First-principles data

## paraelectric lithium niobate in #167, +3% uniaxial strain parallel to [1-100]
DFT (PBEsol) results
remark: doubtful
mean electron effective mass: 0.58 m_e

## tantalum(V) nitride in #63, -2% (001) biaxial strain
PET-MAD-S 1.6+D3(BJ) (machine-learned potential) results
energy relative to the unstrained cell: 15.21 meV/atom
mean in-plane stress, positive in tension: -9.785 GPa

## In3AlP3Bi in #38
DFT (PBE) results
volume: 24.2 Å³/atom

## TiHfSi2 in #59
DFT (PBE) results
formation energy: -0.50 eV/atom

## GaInTe2 in #160
PET-MAD-S 1.6+D3(BJ) (machine-learned potential) results
elastic constant C44: 9.85 GPa

## Zn2HgTe3 in #156
PBE+D4 results
remark: doubtful: it includes the strain energy of another functional's geometry
formation energy: -0.27 eV/atom

## BiBa2SbO6 in #225, -1.2% (001) biaxial strain
PET-OMat-S+D3(BJ) (machine-learned potential) results
volume: 15.7 Å³/atom
observed: unstrained BiBa2SbO6 (Fm-3m): volume = 15.79 Å³/atom (diffraction)

## Cr2MoO9 in Cmmm
TPSS results
density of states within about 0.4 eV of the Fermi level: 0.363 states/eV per atom

## GaB5N4P2 in #8, under 1 GPa
PBE+D3(BJ) results
volume: 11.8 Å³/atom

## Ge3Si3N8 in P-6, -0.8% biaxial strain in the (0001) plane
DFT (PBEsol) results
computed band gap: 3.32 eV

## Cd2SSe in #166
DFT (PBEsol) results
formation energy: -0.50 eV/atom

## InSbPAs in #25
DFT (PBEsol) results
remark: doubtful: it relaxed to a cell whose proportions differ from the given one's by over 8%
formation energy: -0.01 eV/atom

## layered hexagonal scandium nitride, starting prototype: wurtzite
PBE0 results
computed band gap: 2.20 eV
observed: ScN (Fm-3m): band gap = 0.9 eV

## Zn2SSe in #166
PET-OMat-S (machine-learned potential) results
volume: 18.0 Å³/atom

## tetragonal strontium carbide in #139
DFT (PBE) results
volume: 19.3 Å³/atom
observed: volume = 19.09 Å³/atom (diffraction)

## cubic double perovskite GaSr2SbO6
DFT (PBE) results
computed smallest direct gap: 0.771 eV

## TaCa3CAs2 in #187
MACE-MPA-0 (machine-learned potential) results
elastic constant C11: 37.77 GPa
elastic constant C12: 69.57 GPa
elastic constant C13: 42.31 GPa
elastic constant C33: 95.39 GPa
elastic constant C44: 17.79 GPa

## TiPbCSn in #156, under 1 GPa
DFT (PBEsol) results
net magnetic moment: 0.16 μB/atom

## TiZr3S5Se3 in #156
rVV10 results
remark: doubtful: the gap is so narrow that the bands may be inverted
mean electron effective mass: 0.90 m_e

## Ag3Au3Sn2 in P-6m2
DFT (PBEsol) results
formation energy: -0.08 eV/atom

## MoWN2 in #9, -2% (001) biaxial strain
DFT (PBEsol) results
density of states within about 0.4 eV of the Fermi level: 0.421 states/eV per atom
energy relative to the unstrained cell: 16.98 meV/atom
mean in-plane stress, positive in tension: -13.22 GPa

## AlGaIn2P4 in #115, +0.5% (001) biaxial strain
GLLB-SC results
computed smallest direct gap: 2.291 eV

## A15 AuNb3
r2SCAN meta-GGA results
remark: doubtful: the average over energy may be far from the value at the Fermi level itself, and can even change the other way
density of states within about 0.2 eV of the Fermi level: 1.405 states/eV per atom

## Hf3CN2 in #12, C2/m chemical order, 44% hetero-pairs
r2SCAN meta-GGA results
density: 13.48 g/cm³
mean distance to the nearest neighbour: 2.258 Å
lattice constant a: 16.73 Å
lattice constant b: 3.219 Å
lattice constant c: 5.585 Å
β of the conventional cell: 109.5 °